Nb5FeB2 in I4/mcm by r²SCAN -> net magnetic moment μ 0.0 μB per atom
rhombohedral LiCa3Mg in #166 by r²SCAN+rVV10 -> net magnetic moment μ 0.0 μB per atom
trigonal La2U2O9 in #164 by r²SCAN -> net magnetic moment μ 0.0 μB per atom
rhombohedral MgMo6S8 in #148 by GGA-PBE -> net magnetic moment μ 0.0 μB per atom
tetragonal La3UGe8 in #115 by GGA-PBE -> net magnetic moment μ 0.2 μB per atom
hexagonal HfIr3B2 in #191 by GGA-PBE -> net magnetic moment μ 0.0 μB per atom
K4Cu5O10 in Fmmm by r²SCAN -> net magnetic moment μ 0.1 μB per atom
tetragonal PaSiO4 in #141 by r²SCAN -> net magnetic moment μ 0.2 μB per atom
cubic Rb2LiGdCl6 in #225 by r²SCAN+rVV10 (remark: the magnetic order is undecided) -> net magnetic moment μ 0.7 μB per atom
LuHO in P42/mmc by r²SCAN+rVV10 -> net magnetic moment μ 0.0 μB per atom
orthorhombic ScMg2Cu in #63 by r²SCAN -> net magnetic moment μ 0.0 μB per atom
orthorhombic KMoF6 in #71 by r²SCAN+U (remark: the magnetic order is undecided) -> net magnetic moment μ 0.1 μB per atom
triclinic Cs3NiO2(O2)2 in #2 by r²SCAN+U (remark: the magnetic order is undecided) -> net magnetic moment μ 0.1 μB per atom
monoclinic AgSnCl7 in #12 by r²SCAN+rVV10 -> net magnetic moment μ 0.0 μB per atom
BaFeO3 in Cmcm by r²SCAN+U -> net magnetic moment μ 0.0 μB per atom; vs experiment: BaFeO3 (cubic perovskite, Pm-3m): saturation moment per atom = 0.7 μB (powder, in a saturating field, magnetisation)
tetragonal Eu3Cu2P2N in #139 by r²SCAN (remark: the magnetic order is undecided) -> net magnetic moment μ 2.5 μB per atom
cubic ZnCoCr4O8 in #216 by r²SCAN+U -> net magnetic moment μ 0.2 μB per atom
hexagonal EuZr4S5 in #194 by r²SCAN (remark: the magnetic order is undecided) -> net magnetic moment μ 0.7 μB per atom
tetragonal Mn2NiAl in #99 by r²SCAN+rVV10 -> net magnetic moment μ 0.0 μB per atom
MgCd2Bi2 in C2/c by GGA-PBEsol -> net magnetic moment μ 0.0 μB per atom
tetragonal YAsS in #129 by r²SCAN -> net magnetic moment μ 0.0 μB per atom
orthorhombic TlCdI2Cl in #38 by r²SCAN -> net magnetic moment μ 0.0 μB per atom
RaCuSi2O6 in P4/mmm by r²SCAN -> net magnetic moment μ 0.0 μB per atom
post-perovskite CaPtO3 by r²SCAN+rVV10 -> net magnetic moment μ 0.0 μB per atom
BaRu2Sn2 in Fddd by r²SCAN -> net magnetic moment μ 0.0 μB per atom
cubic Li5Mn3Sb4 in #215 by r²SCAN -> net magnetic moment μ 1.2 μB per atom
orthorhombic (NO2)BiF6 in #65 by r²SCAN+rVV10 -> net magnetic moment μ 0.0 μB per atom
tetragonal LuFe2Co2 in #139 by GGA-PBE -> net magnetic moment μ 1.4 μB per atom
triclinic Ni2MnNbO6 in #1 by r²SCAN -> net magnetic moment μ 0.0 μB per atom
ZrSiO4 in I41/amd by r²SCAN -> net magnetic moment μ 0.0 μB per atom
rhombohedral NaYMgSe3 in #160 by r²SCAN+rVV10 -> net magnetic moment μ 0.0 μB per atom
Li2AgAl in F-43m by r²SCAN -> net magnetic moment μ 0.0 μB per atom